DFT results

O1 Sc2 Se1 Te1 (space group R3m); DFT-PBE (remark: doubtful: it includes the strain energy of another functional's geometry); E_f: -1.92 eV per atom
Mn2 O5 Sb2 (space group P-3m1); DFT (LDA) (remark: doubtful: it includes the strain energy of another functional's geometry); E_f: -1.18 eV per atom
Br6 Cs2 Hf1 Ti1 (space group P-3m1); DFT-HSE06; magnetic moment: 0.20 μB/atom
ZnSnN2 (space group P-6m2); rVV10; DOS near EF (about ±0.2 eV): 0.294 states/eV per atom
B1 barium telluride; DFT-PBEsol; average volume per atom: 41.9 Å^3/atom [observed: volume = 42.62 Å³/atom (diffraction)]
S3 Se1 Sn1 Ti1, two-dimensional crystal, ε_biax = +1% in plane; DFT-PBE (remark: doubtful); workfunction: 6.12 eV
Sr2TiBiO6 (space group P4/mmm); MACE-MPA-0 (machine-learned potential) (remark: without LO-TO splitting); highest optical phonon frequency at Γ: 702 cm⁻¹
molybdenum disulfide (MoS2), two-dimensional crystal, uniaxial strain εyy = +1.5%, y in-plane and ⊥ shortest lattice vector; WC; total energy per atom referenced to zero strain: 2.551 meV atom⁻¹; uniaxial stress as force per unit width (positive for tension): 1.895 N/m
C1 Hf1 N1 Nb1 (space group R3m); DFT-PBEsol; E_f: -1.27 eV per atom
YScAl2O6 (space group P-3m1), +2.4% biaxial strain in the (10-10) plane, other dimensions held; DFT-HSE06; calculated Eg^dir: 5.630 eV
B1 N2 Sc1 (space group P-6m2); PET-OMat-S (machine-learned potential) (remark: without LO-TO splitting); highest optical phonon frequency at Γ: 846 cm⁻¹
I2 Si1 Te1 (space group C2/m); DFT-r2SCAN (remark: doubtful); DOS near EF (about ±0.2 eV): 0.269 states/eV per atom
Hf1 N4 Zr3 (space group C2/m), under uniaxial strain of +2.4% in the [010] direction; rev-vdW-DF2; DOS near EF (about ±0.2 eV): 0.317 states/eV per atom
NbSe2, sheet; rev-vdW-DF2; DOS near EF (about ±0.2 eV): 0.709 states/eV per atom
Hg1 Pb1 S2 (space group R3m), pressurized to 3 GPa; PBE+D3(BJ); average volume per atom: 22.4 Å^3/atom
Ge1 Mo1 Si3 W1 (space group Pm), biaxially strained by +2% in the (001) plane; DFT-PBEsol; a: 6.583 Å; b lattice parameter: 3.289 Å; unit-cell parameter c: 7.855 Å; crystallographic density Dx: 8.528 g/cc; average distance from each atom to its closest neighbor: 2.579 Å; distance from tungsten to the closest atom in its first coordination shell: 2.576 Å